First-principles data

Ca4SbBr5 (space group #10); AMSET (r2SCAN's bands fitted to HSE06's, with spin-orbit coupling); AMSET-calculated hole mobility μh at 300 K 10 cm²/Vs; p-type Seebeck coefficient S (10¹⁹ cm⁻³, 300 K, AMSET) 361 μV/K; AMSET-calculated p-type mobility at 300 K along the axis with the second-highest mobility 2 cm²/Vs; polar optical phonon scattering rate of holes in the pure crystal at 300 K 252.5 per ps; relative contribution of polar optical phonons to hole scattering in the pure crystal at 300 K 92 %; AMSET electrical conductivity at 300 K for a hole concentration of 10¹⁹ cm⁻³ 22 S/cm
Na3BSe3(10-12) slab (space group #176); r2SCAN; γ_surf 0.25 J/m^2
Mg3Sb2 (space group I-42d); r2SCAN; modulus of elasticity in shear 23 GPa; E 57 GPa; vs observed: Mg3Sb2 (P-3m1): shear modulus = 15.7 GPa (resonant ultrasound spectroscopy), Young's modulus = 41 GPa (approximate value)
3R β-In2Se3; r2SCAN+rVV10; E_f -0.66 eV atom⁻¹; vs observed: In2Se3 (α): formation enthalpy = -344 kJ/mol (298.15 K, combustion calorimetry)
TmCaS2 (space group #227); r2SCAN; E_f -2.32 eV atom⁻¹
Pt3PdS4 (space group #84); r2SCAN; volume 17.2 Å^3/atom
FeMgF4 (space group #65); r2SCAN+U; volumetric mass density 3.73 g/cm3; signed distance to the hull of all other phases (positive above) 13 meV atom⁻¹
MoZr4N2 (space group #139); r2SCAN; calculated electronic band gap 0.00 eV
PdCaO3 (space group #63); r2SCAN; E_f -1.68 eV atom⁻¹
MnMg2F6 (space group #136), temperature: 300; r2SCAN+U (remark: without scattering by spins); phonon thermal conductivity κph in the direction where it is highest, from the Boltzmann equation with r2SCAN+U at 300 K 10.11 W/m·K; average lattice thermal conductivity of the isotopically pure crystal at 300 K (BTE, r2SCAN+U) 9.07 W/m·K; a-axis lattice thermal conductivity κ_lat at 300 K (r2SCAN+U, phonon BTE) 8.43 W/m·K; b-axis κL at 300 K from the phonon BTE with r2SCAN+U 8.43 W/m·K; c-axis lattice thermal conductivity at 300 K from the Boltzmann transport equation with r2SCAN+U 10.11 W/m·K
Pa2MgO6 (space group #71); HSE06; calculated min. direct gap 4.48 eV; volumetric mass density 8.83 g/cm3; signed distance to the hull of all other phases (positive above) -8 meV atom⁻¹
AlC2P (space group #122), temperature: 300, mass of: Al, mass: 80.0; Boltzmann equation in the hybrid HSE06, with Al's mass set to 80; relative coherence contribution to the lattice thermal conductivity at 300 K (BTE, HSE06, mass of one element modified) 0.21 %; four-phonon scattering fraction for heat-carrying phonons at 300 K (BTE, HSE06, one element's mass changed) 1.7 %; Λ50% of κL accumulation (300 K, BTE, HSE06, one element's mass changed) 921.8 nm; κL along a at 300 K (HSE06 BTE, one element's mass changed) 150.73 W/m·K; BTE-calculated LTC along the b axis at 300 K using the HSE06 hybrid functional with one element assigned a different mass 150.73 W/m·K; κ_lat,c (300 K, BTE, HSE06, mass substitution on one element) 129.50 W/m·K